{"compound": "monoclinic Al3As7Ga2In2", "space_group": "Cm", "system": "Cd-on-Al substitution (site 3 of 3), on 1 of 9 sublattice sites", "method": "LDA", "calculated E_LUMO − E_HOMO [eV]": 0.000}
{"compound": "tetragonal C2CaRhRu", "space_group": "I-4m2", "method": "GGA-PBEsol", "ΔHf [eV atom⁻¹]": 0.08}
{"compound": "β-Cr2N", "method": "MN15-L", "density of states N(E) averaged over approximately EF ± 0.4 eV [states/eV per atom]": 1.000}
{"compound": "In2SSe2", "space_group": "C2/m", "method": "TM", "calculated minimum direct band gap [eV]": 1.538}
{"compound": "CaIrO3", "space_group": "Cmcm", "system": "(110) surface, 6.0 Å film", "method": "BLYP", "density of states N(E) averaged over approximately EF ± 0.2 eV [states/eV per atom]": 0.476}
{"compound": "(010) monoclinic AlAs3BGa surface", "space_group": "Cm", "system": "slab thickness = 5.6 Å", "method": "HSE", "calculated minimum direct band gap [eV]": 1.123}
{"compound": "Fe3Pt2", "system": "(001) slab, ~9 Å slab cut parallel to {100} of the cubic parent structure, with Ru occupying the outermost Fe sites", "method": "GGA-PBEsol", "calculated E_gap [eV]": 0.00}
{"compound": "Heusler Co2FeSi", "system": "Bi-on-Fe substitution, 12.5% Bi-doped", "method": "r²SCAN", "density of states N(E) averaged over approximately EF ± 0.4 eV [states/eV per atom]": 0.403, "spin polarization around the Fermi energy [%]": -27.95, "total magnetization of the cell [μB]": 44.98, "maximum atom-resolved spin moment [μB]": 3.128}
{"compound": "monoclinic As3S6Sc", "space_group": "P21/m", "system": "Cd-on-As substitution (site 1 of 3), on 1 of 12 sublattice sites", "method": "rVV10", "ΔE_sub [eV]": -0.49}
{"compound": "SrNi2Sb2", "space_group": "P4/nmm", "system": "(100) surface, 8.9 Å film", "method": "r²SCAN", "density of states N(E) averaged over approximately EF ± 0.2 eV [states/eV per atom]": 0.573}
{"compound": "(10-10) hexagonal Al3RuTa2 surface", "space_group": "P63/mmc", "system": "slab thickness = 13.3 Å", "method": "optB88-vdW", "density of states N(E) averaged over approximately EF ± 0.2 eV [states/eV per atom]": 0.639}
{"compound": "orthorhombic HfIrNb2O8", "space_group": "Cmmm", "system": "neutral O interstitial, 24-atom simulation cell, with respect to the elemental phases", "method": "HSE", "remark": "doubtful: it includes the strain energy of another functional's geometry", "formation enthalpy [eV]": -0.09}
{"compound": "orthorhombic Al4N5Sc", "space_group": "Imm2", "method": "r²SCAN", "mean atomic volume [Å³ per atom]": 11.2}
{"compound": "triclinic Hg2Mo2O7", "space_group": "P-1", "system": "vanadium-on-Mo substitution (site 1 of 2), on 1 of 8 sublattice sites", "method": "GGA-PBEsol", "ΔE_sub [eV]": 0.81}
{"compound": "La2GaSi5", "space_group": "Amm2", "method": "HSE", "density of states N(E) averaged over approximately EF ± 0.4 eV [states/eV per atom]": 0.335, "highest Γ-point phonon frequency of the simulation cell [cm^-1]": 376.8}
{"compound": "Ni3Sn", "space_group": "I4/mmm", "method": "r²SCAN", "mean atomic volume [Å³ per atom]": 12.6, "lab value": "Ni3Sn (Fm-3m): volume 13.37 Å³/atom (diffraction)"}